Calculated properties

crystal, space group, case, measured, functional, result
MnRbBr3, No. 185, -, MnRbBr3 (P63/mmc): volume = 31.55 Å³/atom (diffraction), r2SCAN+U+rVV10, V/N 31 Å^3/atom
MgSiAsP, No. 9, -, -, r²SCAN, V/N 22 Å^3/atom
CuGa2AsTe2, I-4m2, -, -, Boltzmann equation in r2SCAN, "off-diagonal fraction κOD/κL at 300 K (BTE, r2SCAN) 0.50 %; max/min LTC anisotropy at 300 K (DFT-r2SCAN + BTE) 1.68; minimum over directions of the lattice thermal conductivity κl at 300 K from r2SCAN Boltzmann transport 9.12 W/m·K; mode-averaged phonon linewidth normalized by frequency at 300 K with the r2SCAN meta-GGA 0.7 %; mean κ_lat at T = 300 K obtained by solving the phonon Boltzmann equation with r2SCAN force constants 13.26 W/m·K"
orthorhombic Co2P, -, (201) slab, -, r²SCAN, work function 4.7 eV
Ti2CuSb3, P-4m2, (001) surface, -, GGA-PBEsol, work function 4.4 eV
Zn2GeSiN4, P21, -, -, HSE06, computed minimum vertical gap between the valence and conduction bands 4.13 eV
Al2Cu3Pd4, No. 164, (12-33) slab, -, r²SCAN, work function 4.6 eV
SnHfO4, No. 65, -, -, Boltzmann equation in r2SCAN, "off-diagonal fraction κOD/κL at 300 K (BTE, r2SCAN) 1.00 %; max/min LTC anisotropy at 300 K (DFT-r2SCAN + BTE) 1.84; minimum over directions of the lattice thermal conductivity κl at 300 K from r2SCAN Boltzmann transport 25.41 W/m·K; ⟨Γ/ω⟩ (phonon BTE, r2SCAN, 300 K) 1.00 %; mean κ_lat at T = 300 K obtained by solving the phonon Boltzmann equation with r2SCAN force constants 33.13 W/m·K; direction-averaged κL (r2SCAN, 300 K, 20 nm grains) 9.61 W/m·K"
Sc2SbS, Pnma, -, -, "the Boltzmann equation for a metal (on r2SCAN's electron-phonon coupling, with PBEsol's spin-orbit correction)", "electron MFP at 300 K (r²SCAN, incl. SOC correction if any) 8.4 nm; electron-phonon resistivity ρe-ph at T = 300 K 43.84 uOhm cm; ρ(300 K) for 8 nm × 8 nm wire (r2SCAN, SOC-corrected where applicable) 65.4 uOhm cm; τ_Drude (300 K, r2SCAN, SOC-corrected where applicable) 22.3 fs; maximum-to-minimum directional resistivity ratio from r2SCAN with any spin-orbit coupling correction 2.80; minimum over directions of the phonon-limited resistivity ρ at 300 K (r2SCAN, with SOC correction if any) 33.55 uOhm cm"
Sc2SbTe, No. 194, -, -, G₀W₀@r2SCAN, inelastic lifetime τ of 2 eV electrons in the G0W0 approximation 2.1 fs; electron inelastic mean free path λ at 2 eV in the G0W0 approximation 0.4 nm; electron inelastic mean free path λ at 5 eV in the G0W0 approximation 0.7 nm; G0W0 quasiparticle lifetime of holes 2 eV below the Fermi level 10.8 fs; hot-hole inelastic mean free path λh at 2 eV from one-shot GW 3.9 nm
SnPd2Se3, No. 164, (01-12) slab, -, r²SCAN, surface formation energy 0.4 J m⁻²
K3NO4, No. 62, -, -, HSE06, computed E_gap 5.4 eV